Calculated properties

At the PBEsol level, an isolated sheet of CdGeBr<sub>6</sub> shows an E<sub>vac</sub> − E<sub>VBM</sub> of 6.92 eV.
According to MACE-MPA-0 (machine-learned potential), ordered Si<sub>0.5</sub>Ge<sub>0.5</sub> (R-3m, #166) (-1.5% equibiaxial strain in (11-20)) has a volume per atom of 21.3 A^3/atom.
At the PBE level, Mn<sub>2</sub>FeTe<sub>3</sub> (manganese iron telluride) (R-3c, #167) (at a pressure of 2 GPa) shows a calculated E<sub>g</sub> of 0.00 eV.
According to PBE+D3(BJ), Si<sub>6</sub>GeSn<sub>5</sub> (Cm, #8) has an E<sub>form</sub> of 0.23 eV atom⁻¹.
At the r²SCAN+rVV10 level, D019 Ti<sub>3</sub>Al (sheared by +2.4% between the [0001] and [1-100] axes) shows a strain energy of 1.995 meV atom⁻¹ and a shearing stress (τ) of 1.624 GPa.
According to r2SCAN, Ru<sub>2</sub>Co<sub>3</sub>Si<sub>10</sub> (ruthenium cobalt silicide) (R-3m, #166) has a DOS within ~0.4 eV of E<sub>F</sub> of 0.356 states/eV per atom.
At the r2SCAN level, ZrTa<sub>3</sub>C<sub>4</sub> (zirconium tantalum carbide) (C2/m, #12) (+0.5% equibiaxial strain in (001)) shows a calculated E<sub>g</sub> of 0.00 eV.
At the LDA level, PdNiSi (P-62m) shows an E<sub>form</sub> of -0.71 eV atom⁻¹.
At the PBE level, K9Fe2Sn2 (Cmcm) shows a total magnetic moment per atom of 0.44 μB per atom.
At the optB86b-vdW level, NiAs-type AuSn (sheared by +3% between the [0001] and [11-20] axes) shows a DOS within ~0.2 eV of E<sub>F</sub> of 0.332 states/eV per atom, a mean magnitude of the group velocity on the Fermi surface of 11.27 10⁵ m/s, a strain energy of 1.598 meV atom⁻¹ and a shearing stress (τ) of 0.768 GPa.
According to PBE+D3(BJ), ordered W<sub>0.75</sub>Mo<sub>0.25</sub>S<sub>2</sub> (Imm2, #44) (under uniaxial strain of -1.5% in the [100] direction) has a strain energy of 3.119 meV atom⁻¹ and an applied uniaxial stress (σ > 0 for tension) of -3.760 GPa.
At the LDA level, BeZrCTe (R3m, #160) shows a DOS within ~0.2 eV of E<sub>F</sub> of 0.707 states/eV per atom and a mean magnitude of the group velocity on the Fermi surface of 3.713 10⁵ m/s.
According to PET-MAD-S 1.6 (machine-learned potential), SrSnSe<sub>2</sub> (strontium tin selenide) (Imma, #74) has a B<sub>0</sub> of 48 GPa.
As measured, unstrained PbS (Fm-3m) has a band gap of 0.4 eV (bulk). At the GW (G0W0 from PBE) level, PbS (Fm-3m) (on the lattice of PbSe) shows a calculated E<sub>g</sub> of 1.15 eV.
According to HSE06@PBE, Rb<sub>5</sub>AgSe<sub>3</sub> (rubidium silver selenide) (P-62m, #189) has a calculated minimum direct band gap of 1.776 eV.
According to PET-MAD-S 1.6 (machine-learned potential), Ca4SbNbS8 (C2/m) has an E<sub>form</sub> of -1.52 eV atom⁻¹.
According to LDA, As<sub>2</sub>S<sub>3</sub> (P-1, #2) (under uniaxial strain of -1.5% in the [100] direction) has a CBM effective mass of 0.62 mₑ.
According to LDA, ordered PtSe<sub>1.5</sub>Te<sub>0.5</sub> (P3m1, #156) ((0001) plane strained biaxially by -2.4%, remaining dimensions unchanged) has a DOS within ~0.2 eV of E<sub>F</sub> of 0.534 states/eV per atom.
When MgNb2O6 (columbite, Pbcn) is measured, the density is 5.04 g/cm³. At the PBE level, MgNb<sub>2</sub>O<sub>6</sub> (magnesium niobium oxide) (Cmmm, #65) shows a mass per unit volume of 4.813 g/cm³, a mean distance to the closest neighbouring atom of 1.959 angstrom, an a-axis length of 6.653 angstrom, a unit-cell parameter b of 6.801 angstrom and a cell parameter along the c axis of 9.335 angstrom.
At the PET-MAD-S 1.6 (machine-learned potential) level, SnAs<sub>2</sub>S<sub>4</sub> (Pnma, #62) shows an E<sub>form</sub> of -0.23 eV atom⁻¹.
At the PBE level, intermetallic PdFe<sub>5</sub> (P-6m2, #187) (in the PdNi<sub>5</sub> lattice) shows a mean distance to the closest neighbouring atom of 2.514 angstrom and an average distance from the Fe site to its 12 nearest neighbors of 2.550 angstrom.
Measurements on LiTaO3 (R3c) find a band gap of 4.7 eV. At the PBEsol level, ilmenite-type LiTaO<sub>3</sub> (R-3, #148) shows a calculated E<sub>g</sub> of 4.40 eV.
At the PBEsol level, an isolated sheet of Sn<sub>2</sub>GeMgO<sub>4</sub> shows an a-axis length of 4.005 angstrom, a unit-cell parameter b of 7.062 angstrom, a mean distance to the closest neighbouring atom of 2.025 angstrom, a thickness excluding van der Waals radii of 2.349 angstrom, a smallest first-neighbour distance of germanium of 2.004 angstrom and a first-shell Ge bond distance (max.) of 2.150 angstrom.
According to PBEsol, a sheet of B2PN (+3% biaxial strain in its plane) has an electron affinity χ of 3.40 eV.
At the MACE-MPA-0 (machine-learned potential) level, CSi<sub>9</sub> (I-4m2, #119) shows a modulus of rigidity (Hill average) of 44.87 GPa, a modulus of elasticity (Hill average) of 115.2 GPa, an elastic modulus C<sub>11</sub> of 145.5 GPa, an elastic modulus C<sub>12</sub> of 30.70 GPa, an elastic modulus C<sub>13</sub> of 78.10 GPa and an elastic modulus C<sub>33</sub> of 145.6 GPa.
According to GFN1-xTB (tight binding), Si<sub>2</sub>CGe (Cm, #8) has a DOS within ~0.4 eV of E<sub>F</sub> of 0.114 states/eV per atom.
In experiments on ScN (Fm-3m), the highest zone-centre phonon is 340.7 cm⁻¹ (film, spectroscopic ellipsometry). According to PBE, B1 ScN (+1.5% equibiaxial strain in (001)) (remark: without LO-TO splitting) has a highest-frequency Γ mode without LO–TO splitting of 313 cm^-1.
At the GLLB-SC level, HfZrO4 (Cmmm) (+1.5% biaxial strain in the (001) plane) shows a harmonic mean of the directional hole effective masses of 2.371 mₑ.
According to GFN1-xTB (tight binding), AlB<sub>5</sub>N<sub>6</sub> (Amm2, #38) (remark: doubtful: it relaxed to a cell whose proportions differ from the given one's by over 8%) has a volume per atom of 11.0 A^3/atom.
According to PBE, intermetallic TbPr<sub>2</sub>Ru<sub>8</sub>Fe<sub>3</sub> (Immm, #71) has an a-axis length of 4.360 angstrom, a unit-cell parameter b of 9.339 angstrom and a cell parameter along the c axis of 11.92 angstrom.
At the PET-OMAD-S (machine-learned potential) level, KNbH3 (Pm-3m) (-2% biaxial strain in the (111) plane) shows a strain energy of 2.082 meV atom⁻¹ and an average in-plane stress (σ<sub>xx</sub> + σ<sub>yy</sub>)/2 (tensile > 0) of -1.605 GPa.
At the HSE06 level, MnTe (Fm-3m) (spins ferromagnetic) shows a total magnetic moment per atom of 2.48 μB per atom.